Computed values

At the GGA-PBE level, KSbSe₂ (P2/c) shows a volume of 34.6 Å³ per atom. Experiment gives KSbSe2 (P-1) a volume of 30.48 Å³/atom (diffraction).

At the PET-OMat-S+D3(BJ) (machine-learned potential) level, Pb₂CaI₆ (lead calcium iodide) (P3m1) (biaxial ε∥ = +0.75%, (0001) plane) shows a volume of 41.4 Å³ per atom.

According to GGA-PBEsol, PbS₂ (lead sulfide) (I4/mcm) (biaxial ε∥ = -1%, (100) plane) has a volume of 22.7 Å³ per atom.

According to SevenNet-l3i5+D3(BJ) (machine-learned potential), Ba₂ZrTiO₆ (barium zirconium titanium oxide) (Fm3̄m) (biaxial ε∥ = -0.8%, (110) plane) has a volume of 13.8 Å³ per atom.

According to PET-MAD-S 1.6 (machine-learned potential), t-ZrO₂ (biaxial ε∥ = -1.5%, (001) plane) has a volume of 11.0 Å³ per atom. Measurements on unstrained ZrO2 (P42/nmc) find a volume of 11.16 Å³/atom (diffraction).

According to GGA-PBEsol, ordered Si₀.₅Ge₀.₅ (Imm2) (biaxial ε∥ = -2.25%, (100) plane) has a volume of 20.7 Å³ per atom.

At the PET-OMat-S (machine-learned potential) level, intermetallic La₂IrIn₈ (P4/mmm) shows a volume of 25.8 Å³ per atom. In the lab, La2IrIn8 (P4/mmm) shows a volume of 24.79 Å³/atom (293 K, diffraction).

According to PET-OMat-S (machine-learned potential), ZrTaNbVC₄ (R3m) (biaxial ε∥ = +3%, (0001) plane) has a volume of 11.6 Å³ per atom.